{"compound": "TaTi3Si4", "space_group": "Pm", "method": "WC", "average volume per atom [Å³/atom]": 14.7}
{"compound": "PbSi4C", "space_group": "Imm2", "system": "uniaxial [010] strain of -2.4%", "method": "LDA", "average volume per atom [Å³/atom]": 18.5}
{"compound": "Al3P2As", "space_group": "I-4m2", "system": "biaxially strained by +3% in the (001) plane", "method": "r²SCAN", "average volume per atom [Å³/atom]": 21.9}
{"compound": "ZnAt2", "space_group": "P-3m1", "method": "rev-vdW-DF2", "average volume per atom [Å³/atom]": 36.3}
{"compound": "BaCa3H4N4", "space_group": "I4mm", "method": "PBEsol+D3", "average volume per atom [Å³/atom]": 12.7}
{"compound": "Ag2CdGeS4", "space_group": "I-42m", "method": "PBEsol+D3(BJ)", "average volume per atom [Å³/atom]": 22.0}
{"compound": "Sc3Mo", "space_group": "Immm", "method": "r²SCAN+SOC", "average volume per atom [Å³/atom]": 20.8}
{"compound": "RhCuAl4", "space_group": "P4/mcc", "method": "HSE", "average volume per atom [Å³/atom]": 15.4}
{"compound": "Pb3Sn2S4Se", "space_group": "R3m", "system": "biaxially strained by -0.8% in the (0001) plane", "method": "r²SCAN", "average volume per atom [Å³/atom]": 26.1}
{"compound": "Ca2Ge4AsP3", "space_group": "Pm", "method": "r²SCAN+rVV10", "average volume per atom [Å³/atom]": 20.9}
{"compound": "tetragonal BaO2", "space_group": "I4/mmm", "system": "+0.75% uniaxial strain along [001]", "method": "r²SCAN", "average volume per atom [Å³/atom]": 16.7, "measured": "unstrained BaO2 (I4/mmm): volume 16.52 Å³/atom (diffraction)"}
{"compound": "ordered Nb0.75Ta0.25Mo", "space_group": "P4/mmm", "method": "r²SCAN+SOC", "average volume per atom [Å³/atom]": 16.7}
{"compound": "zinc-blende BeS", "space_group": "F-43m", "method": "PBEsol+D3(BJ)", "average volume per atom [Å³/atom]": 13.9}
{"compound": "ZnS", "space_group": "R3m", "system": "biaxially strained by +1.5% in the (0001) plane", "method": "Stillinger-Weber (force field)", "average volume per atom [Å³/atom]": 20.0, "measured": "unstrained ZnS (16-layer polytype, P63mc): volume 19.78 Å³/atom (diffraction)"}
{"compound": "RbScO2", "space_group": "P63/mmc", "system": "at 6 GPa", "method": "PET-OMAD-S (machine-learned potential)", "average volume per atom [Å³/atom]": 13.6, "measured": "RbScO2 (P63/mmc) at ambient pressure: volume 14.63 Å³/atom (diffraction)"}
{"compound": "ScO2", "space_group": "C2/m", "system": "uniaxial [100] strain of +3%", "method": "r²SCAN", "average volume per atom [Å³/atom]": 10.6}